DFT results

DFT-r2SCAN gives PtHg2 (P4/mmm) a heat of formation of -0.11 eV atom⁻¹. When it is measured, the formation enthalpy is -44.4 kJ/mol, or -0.1534 eV/atom (quoted).
r²SCAN+rVV10 gives perovskite potassium tantalate a NAC-corrected ω_max at Γ of 810 1/cm.